Simulation summary

Q: What does CHGNet 0.3.0 (machine-learned potential) give for NiPt (R-3m, rhombohedral) ((10-10) plane strained biaxially by +2.25%)?
A: The lowest optical phonon at the zone centre (negative if imaginary) is 52.19 cm⁻¹.

Q: What does SevenNet-0 (machine-learned potential) give for Lu2BiAsO8 (C2, monoclinic)?
A: The lowest optical phonon at the zone centre (negative if imaginary) is 62.73 cm⁻¹.

Task: estimate the DFT-r2SCAN result for GaAl2PSb2 (P3m1) (+2.4% biaxial strain in the (0001) plane).
Answer: lowest optical phonon at the zone centre (negative if imaginary) 50.46 cm⁻¹, mean lattice thermal conductivity at 300 K 15.61 W/(m K), lattice thermal conductivity across the c axis at 300 K 15.58 W/(m K), lattice thermal conductivity along the c axis at 300 K 15.65 W/(m K) and mean lattice thermal conductivity at 300 K with a single isotope of each element 15.90 W/(m K)

Task: estimate the DFT-r2SCAN result for Cu2CdSnSe3Te (Cm, monoclinic) (biaxially strained by -1.5% in the (010) plane, cell otherwise fixed).
Answer: lowest optical phonon at the zone centre (negative if imaginary) 42.80 cm⁻¹

Q: What does rVV10 give for MnGa2S4 (P-3m1, trigonal) (remark: not the ground state)?
A: The lowest optical phonon at the zone centre (negative if imaginary) is 38.68 cm⁻¹.

Task: estimate the DFT (LDA) result for HgTe (P42/mnm, tetragonal) (biaxially strained by +1.5% in the (001) plane, cell otherwise fixed).
Answer: lowest optical phonon at the zone centre (negative if imaginary) 19.56 cm⁻¹

Q: What does MACE-MPA-0 (machine-learned potential) give for AgCuAl4 (P4/mmm, tetragonal)?
A: The lowest optical phonon at the zone centre (negative if imaginary) is 110.4 cm⁻¹.

Task: estimate the r²SCAN+D3(BJ)-ATM result for alpha-PbO2-type GeO2.
Answer: lowest optical phonon at the zone centre (negative if imaginary) 200.7 cm⁻¹, mean electronic relative permittivity 4.086 and long-wavelength refractive index (mean over directions) 2.022
In the lab, GeO2 (P42/mnm) shows an electronic permittivity of 4.4 (along c). In the lab, GeO2 (amorphous) shows a refractive index of 1.607 (at 589 nm).

Q: What does DFT-PBEsol give for Ti2GeN (R-3m)?
A: The lowest optical phonon at the zone centre (negative if imaginary) is 123.3 cm⁻¹.

Q: What does PET-OMat-S (machine-learned potential) give for Y2Cu2Te (P-6m2)?
A: The lowest optical phonon at the zone centre (negative if imaginary) is 83.20 cm⁻¹.

Q: What does PET-OMat-S (machine-learned potential) give for Y2CoGe (Amm2, orthorhombic)?
A: The lowest optical phonon at the zone centre (negative if imaginary) is 111.1 cm⁻¹.

Task: estimate the DFT-PBEsol result for LaTi2TaO8 (I-4m2).
Answer: lowest optical phonon at the zone centre (negative if imaginary) 88.29 cm⁻¹, mean electronic relative permittivity 5.301, mean lattice thermal conductivity at 300 K 3.262 W/(m K), lattice thermal conductivity along the c axis at 300 K 3.476 W/(m K), mean lattice thermal conductivity at 300 K with a single isotope of each element 3.263 W/(m K) and long-wavelength refractive index (mean over directions) 2.302

Task: estimate the DFT-PBEsol result for paramontroseite VO2 (Pnma, orthorhombic) (under +1.8% shear between [001] and [100]).
Answer: lowest optical phonon at the zone centre (negative if imaginary) 56.67 cm⁻¹

Q: What does DFT-r2SCAN give for Li2HgBr4 (I-42m) (at 1 GPa)?
A: The lowest optical phonon at the zone centre (negative if imaginary) is 43.31 cm⁻¹, the mean electronic relative permittivity is 3.480, the long-wavelength refractive index (mean over directions) is 1.865 and the birefringence (extraordinary less ordinary index) is -0.011.

Q: What does DFT-r2SCAN give for HfZrN2O (I4mm) (at 3 GPa)?
A: The lowest optical phonon at the zone centre (negative if imaginary) is 161.0 cm⁻¹, the mean lattice thermal conductivity at 300 K is 19.42 W/(m K) and the mean lattice thermal conductivity at 300 K with a single isotope of each element is 19.52 W/(m K).

Task: estimate the DFT-r2SCAN result for Hf2MnRh (P4/mmm) (+0.8% uniaxial strain along [110]).
Answer: lowest optical phonon at the zone centre (negative if imaginary) 83.05 cm⁻¹

Task: estimate the DFT (LDA) result for CaSn2Te3 (P-3m1, trigonal).
Answer: lowest optical phonon at the zone centre (negative if imaginary) 58.39 cm⁻¹

Q: What does DFT (LDA) give for Hf2MoFe (Fm-3m, cubic)?
A: The lowest optical phonon at the zone centre (negative if imaginary) is 157.2 cm⁻¹.

Q: What does MACE-MPA-0 (machine-learned potential) give for HfSn3Zr4N2 (Fmmm, orthorhombic) (constrained to the HfTi3Zr4N2 lattice)?
A: The lowest optical phonon at the zone centre (negative if imaginary) is 42.23 cm⁻¹.

Q: What does DFT-r2SCAN give for BaPt2As (I-42d, tetragonal) (-3% axial strain in the [110] direction)?
A: The lowest optical phonon at the zone centre (negative if imaginary) is 13.93 cm⁻¹.

Q: What does EAM (force field) give for NiAl4 (R-3m, rhombohedral)?
A: The lowest optical phonon at the zone centre (negative if imaginary) is 73.49 cm⁻¹.

Task: estimate the DFT-r2SCAN result for plattnerite (PbO2) ((100) plane strained biaxially by +2.4%).
Answer: lowest optical phonon at the zone centre (negative if imaginary) 72.17 cm⁻¹

Task: estimate the DFT-HSE06 result for PtPd2In (P4/mmm, tetragonal).
Answer: lowest optical phonon at the zone centre (negative if imaginary) 108.8 cm⁻¹

Task: estimate the DFT-PBEsol result for MoSi2-type Ti2Pd (I4/mmm).
Answer: lowest optical phonon at the zone centre (negative if imaginary) 158.1 cm⁻¹